Simulation summary

With vdW-DF3-opt2, we obtain for TlAgTe (Pnma) (remark: doubtful: it includes the strain energy of another functional's geometry) a formation energy of -0.2 eV per atom. As measured, it has a formation enthalpy of -64 kJ/mol (at 298 K, by electromotive force measurements). Calculations on Zr₂HfS₆ (R-3) with optB88-vdW yield a formation energy of -1.9 eV per atom. With r²SCAN, we obtain for CaMn2NAs (Cmcm) (remark: not the ground state; doubtful: it relaxed to a cell whose proportions differ from the given one's by over 8%) a formation energy of -0.7 eV per atom. Calculations on SnAgAu₂ (P4/mmm) with LDA yield a formation energy of -0.1 eV per atom. Calculations on BaCdPt2Ga (I-4m2) with AM05 yield a formation energy of -0.6 eV per atom. With HSE, we obtain for AlGaCaS₄ (P4/nbm) a formation energy of -1.4 eV per atom. Calculations on TiHf₃CN₃ (P3m1) with r²SCAN yield a formation energy of -1.6 eV per atom. Calculations on In₂AlGaAs₄ (P2/m) with HSE yield a formation energy of -0.1 eV per atom. With r²SCAN, we obtain for PtNiMnSc (F-43m) a formation energy of -0.7 eV per atom. Calculations on In₃CuBa (Pm-3m) with SOGGA yield a formation energy of -0.2 eV per atom. Calculations on ordered MnS₀.₄Te₀.₆ (R3m) with r²SCAN (remark: not the ground state) yield a formation energy of -0.7 eV per atom. Calculations on In₂Ge₂ScGaTe₆ (C2) with SCAN+rVV10 (remark: doubtful: it includes the strain energy of another functional's geometry) yield a formation energy of -0.4 eV per atom. Calculations on YZrPd2 (Amm2) with PET-MAD-S 1.6 (machine-learned potential) yield a formation energy of -0.8 eV per atom. Calculations on Ga2AlSbAs2 (C222) with PET-MAD-S 1.6 (machine-learned potential) yield a formation energy of 0.1 eV per atom. With PET-MAD-S 1.6 (machine-learned potential), we obtain for L10 PdPt (P4/mmm) a formation energy of 0.0 eV per atom. With TM, we obtain for AgPbAlTe3 (Cm) (remark: doubtful: it includes the strain energy of another functional's geometry) a formation energy of -0.2 eV per atom. With PET-OMat-S (machine-learned potential), we obtain for Sc2TeSe (P-6m2) a formation energy of -1.4 eV per atom. Calculations on Cu₄PtRh (P4/mmm) with HSE yield a formation energy of 0.0 eV per atom. Calculations on Sn₂Pb₃MgTe₆ (P3m1) with r²SCAN yield a formation energy of -0.5 eV per atom. With LDA, we obtain for NbPbO₃ (Pm-3m) a formation energy of -2.4 eV per atom. Calculations on PtZrSi₂ (R-3m) with PET-OMat-S (machine-learned potential) yield a formation energy of -0.7 eV per atom. With PET-OMAD-S (machine-learned potential), we obtain for Nb₂B (R-3m) a formation energy of -0.3 eV per atom. With rVV10, we obtain for Mg3Sn2ZnO6 (Pm) a formation energy of -2.1 eV per atom. With LDA, we obtain for Hg₅S₂Se₂Te (R3m) a formation energy of -0.2 eV per atom.